In experiments on unstrained SnO2 (rutile, P42/mnm), the highest zone-centre phonon is 776 cm⁻¹ (B2g Raman). rutile tin(IV) oxide ((001)-plane biaxial strain: +1.5%) was studied in RPBE (remark: without LO-TO splitting), where its ω<sub>max</sub>(Γ) equals 677 cm^-1.
Measurements on unstrained Cu3NbS4 (P-43m) find a highest zone-centre phonon of 440 cm⁻¹ (infrared reflectivity). Within PBE, sulvanite copper niobium sulfide (lattice parameters set to Cu<sub>3</sub>VS<sub>4</sub> values) (remark: without LO-TO splitting) is found to have an ω<sub>max</sub>(Γ) of 423 cm^-1.
ordered AlTe<sub>0.5</sub>S<sub>0.5</sub> (Fmmm) was studied in PET-MAD-S 1.6 (machine-learned potential) (remark: without LO-TO splitting), where its ω<sub>max</sub>(Γ) equals 464 cm^-1.
In the lab, unstrained Ba2YNbO6 (Fm-3m) shows a highest zone-centre phonon of 806 cm⁻¹ (powder, Raman). Within PBEsol, double perovskite barium yttrium niobate ((111)-plane biaxial strain: +2%) (remark: without LO-TO splitting) is found to have an ω<sub>max</sub>(Γ) of 779 cm^-1.
Within PBE+D3(BJ), PtSnS<sub>2</sub>Se<sub>2</sub> (P2/m) (remark: without LO-TO splitting) is found to have an ω<sub>max</sub>(Γ) of 301 cm^-1.
Within PBEsol, pyrochlore indium digermanate (remark: without LO-TO splitting) is found to have an ω<sub>max</sub>(Γ) of 782 cm^-1.
Within MACE-MPA-0 (machine-learned potential), NbZrSn<sub>2</sub>O<sub>6</sub> (Pmm2) (remark: without LO-TO splitting) is found to have an ω<sub>max</sub>(Γ) of 728 cm^-1.
Ga<sub>2</sub>InN<sub>3</sub> (I-4m2) ((001)-plane biaxial strain: -2%) was studied in CHGNet 0.3.0 (machine-learned potential) (remark: without LO-TO splitting), where its ω<sub>max</sub>(Γ) equals 590 cm^-1.
PbMg<sub>2</sub>SbBr<sub>3</sub> (P4/mmm) was studied in PET-OMat-S (machine-learned potential) (remark: without LO-TO splitting), where its ω<sub>max</sub>(Γ) equals 207 cm^-1.
As measured, CoSi (P213) has a highest zone-centre phonon of 420 cm⁻¹ (single crystal, infrared reflectivity). Within PBEsol, B20 CoSi (P213) (remark: without LO-TO splitting) is found to have an ω<sub>max</sub>(Γ) of 451 cm^-1.
Within SevenNet-0 (machine-learned potential), Ba2SrZr3O9 (Cmmm) (remark: without LO-TO splitting) is found to have an ω<sub>max</sub>(Γ) of 768 cm^-1.
Within r2SCAN, CsCl-type RuTi (+1.2% [110] uniaxial strain) (remark: without LO-TO splitting) is found to have an ω<sub>max</sub>(Γ) of 233 cm^-1.